DFT results

1. NaZnF3 (Pnma), -3% biaxial strain in the (001) plane: r²SCAN+rVV10 calculated band gap 4.61 eV
2. rock salt LiCl (Fm-3m, #225), (110)-plane biaxial strain: +2.4%: PET-OMAD-S (machine-learned potential) volume 16.8 Å³ per atom [measured: unstrained LiCl (Fm-3m): volume 17.00 Å³/atom (diffraction)]
3. KMgBi (P4/nmm): PET-OMat-S (machine-learned potential) E_form -0.46 eV/atom
4. TaSn3Se8 (P2/m): r²SCAN+rVV10 near-Fermi-level density of states (DOS, window half-width ≈ 0.4 eV) 0.178 states/eV per atom
5. Ti2MoPtSi4 (Pm), at 4 GPa: PBEsol cell parameter a 4.733 Å, b-axis length 3.618 Å, c-axis length 6.746 Å, crystal density 7.253 g cm⁻³, ⟨d_NN⟩ 2.457 Å
6. Cu2InAl3 (Fmm2, #42), [001]–[010] shear strain: +2.25%: revPBE near-Fermi-level density of states (DOS, window half-width ≈ 0.2 eV) 0.347 states/eV per atom
7. thortveitite (Sc2Si2O7), (001)-plane biaxial strain: +3%: GLLB-SC m_h* (harmonic average over directions) 2.537 m₀
8. Hg3Sb2 (Pn-3m, #224): PBE E_form 0.17 eV/atom
9. SnTa3CGe3 (Cm, #8): r2SCAN E_form 0.06 eV/atom
10. NiAs-type SnCu: PET-OMat-S (machine-learned potential) volume 19.4 Å³ per atom [measured: volume 19.33 Å³/atom (diffraction)]
11. CGeSi14 (P-4m2, #115): PET-OMat-S (machine-learned potential) lowest q = 0 optical phonon frequency ν_opt (minus sign if imaginary) 107.7 cm⁻¹
12. CuZn (R-3m), +2.25% biaxial strain in the (0001) plane, other dimensions held: PW91 near-Fermi-level density of states (DOS, window half-width ≈ 0.2 eV) 0.275 states/eV per atom
13. Ga3P2Sb (P3m1, #156): revPBE+D3(BJ) (remark: doubtful) C44 34.58 GPa, VRH Poisson's ratio 0.285, empirically estimated Vickers hardness 5.257 GPa, speed of sound (longitudinal, polycrystalline) 4.950 km s⁻¹, transverse sound velocity v_t of the polycrystalline aggregate 2.713 km s⁻¹, θ_D^el 316.7 K
14. AgSb2Au (Cmmm, #65), at 4.5 gigapascals: SCAN near-Fermi-level density of states (DOS, window half-width ≈ 0.2 eV) 0.364 states/eV per atom, mean magnitude of the group velocity on the Fermi surface 12.75 10⁵ m/s
15. NiW3 (Fm-3m, #225): PBE lowest q = 0 optical phonon frequency ν_opt (minus sign if imaginary) 102.6 cm⁻¹
16. O3-type NaCrO2: r2SCAN (remark: not the ground state) calculated band gap 2.46 eV